Calculated properties

MnFeCoPt [P4mm] / r2SCAN meta-GGA / DOS near EF (about ±0.4 eV): 0.639 states/eV per atom / spin polarization P close to the Fermi level: -14.36 % / largest on-site spin moment: 3.556 μ_B
Hf2TiTe6 (hafnium titanium telluride), neutral V(Te) (next to 3 Hf) in a sheet, 27-atom simulation cell / SOGGA / E_vac − EF: 4.63 eV
hexagonal intermetallic BaPtZn [P6_3/mmc, no. 194], (11-20) surface, 8.8 Å thick layer / optB88-vdW / E_vac − EF: 2.14 eV
tetragonal intermetallic Sc3VRu4 [P4/mmm, no. 123], Nb(Sc) (14-fold site), substitution level 1/12 / HSE06 hybrid DFT / DOS near EF (about ±0.4 eV): 0.300 states/eV per atom
tetragonal intermetallic Mg4RhNi [I422, no. 97], (100) surface, 6.2 Å thick layer / TM / E_vac − EF: 3.50 eV
monoclinic MgFeF4 (magnesium iron fluoride) [C2/c, no. 15], (001) surface, 3.6 Å thick layer / DFT (PBEsol) / net magnetization: 0.67 μB/atom
tetragonal intermetallic FePd3 [I4/mmm, no. 139] / HSE06 hybrid DFT / net magnetization: 1.06 μB/atom [measured: FePd3 (Pm-3m): saturation moment per atom = 1.09 μB (experimental moment per formula unit)]
rhombohedral Mn3GeC [R-3m, no. 166], Sb(Ge), substitution level 1/7 / r2SCAN meta-GGA / unit-cell parameter a: 5.722 Å / c: 7.002 Å / mean dopant-site bond length (CN = 12): 2.930 Å / ΔV_atom/V_atom: 0.644 %
orthorhombic intermetallic SrMgSn [Pnma, no. 62] / HSE06 hybrid DFT (remark: doubtful: it includes the strain energy of another functional's geometry) / E_form: -0.63 eV/atom
Ca6Sn2O [Fm-3m] / SevenNet-l3i5+D3(BJ) (machine-learned potential) / K0: 42 GPa
orthorhombic Tl4InI5 (thallium indium iodide) [Immm, no. 71], (010) surface, 10.3 Å thick layer / DFT (PBEsol) / IP: 4.96 eV
monoclinic Al2Si2O7 [P2_1/c, no. 14] / DFT (PBEsol) (remark: doubtful) / harmonic mean of the directional hole effective masses: 3.003 m_e
PdAg4Zn5 [P4/mmm], (101) surface, 9.1 Å film / HSE06 hybrid DFT (remark: doubtful: it includes the strain energy of another functional's geometry) / surface energy σ: 1.15 J m-2
rhombohedral VIn2AlO6 (vanadium indium aluminum oxide) [R3, no. 146], neutral v(In) (site 2 of 2), 40-site supercell, all Δμ = 0 relative to the elemental phases / r²SCAN+rVV10 (remark: doubtful: it includes the strain energy of another functional's geometry) / formation enthalpy: 2.22 eV
trigonal Nb4WC2N3 [P3m1, no. 156], F(C) (site 1 of 2), substitution level 1/8 / DFT (PBEsol) / DOS near EF (about ±0.4 eV): 0.269 states/eV per atom
MoPt3 [Pmmm], (110) surface, 6.8 Å film / HSE06 hybrid DFT / E_vac − EF: 5.42 eV
tetragonal ordered MgZr0.5Ti0.5Ni2Bi2 [I-4, no. 82] / DFT (PBEsol) / calculated VBM–CBM gap: 0.23 eV
hexagonal SrPtSb (strontium platinum antimonide) [P-6m2, no. 187], (11-20) surface, 6.8 Å thick layer / rev-vdW-DF2 / DOS near EF (about ±0.2 eV): 0.802 states/eV per atom
TaNb3Ir5 [Imm2] / MACE-MPA-0 (machine-learned potential) / E_form: -0.50 eV/atom
tetragonal CaHfV2O8 (calcium hafnium vanadium oxide) [I-4m2, no. 119], (100) surface, 3.5 Å thick layer / PBEsol+U (remark: doubtful: it includes the strain energy of another functional's geometry) / surface energy σ: 0.72 J m-2
rhombohedral La8SbP3Te4 [R-3m, no. 166], As(P), substitution level 1/6 / DFT (PBEsol) / ΔE_sub: 0.08 eV
tetragonal ordered ZnSn0.5Ge0.5As2 [I-4, no. 82] / r2SCAN meta-GGA / Voigt–Reuss–Hill shear modulus: 39.86 GPa / Hill Young's modulus EH: 99.69 GPa / highest phonon frequency at q = 0 for the cell used in the calculation: 260.4 cm⁻¹ / formation energy referenced to the I-42d phases of ZnSnAs2 and ZnGeAs2: 6.115 meV per atom / Poisson's ratio (Hill): 0.251 / isotropic aggregate VP: 4.700 km s⁻¹
hexagonal Sc3O (scandium oxide) [P6_3/mcm, no. 193], neutral Sc(i), 24-atom simulation cell / DFT-LDA / DOS near EF (about ±0.4 eV): 1.020 states/eV per atom
orthorhombic Fr2PdSb (francium palladium antimonide) [Amm2, no. 38] / DFT (PBEsol) / DOS near EF (about ±0.4 eV): 0.671 states/eV per atom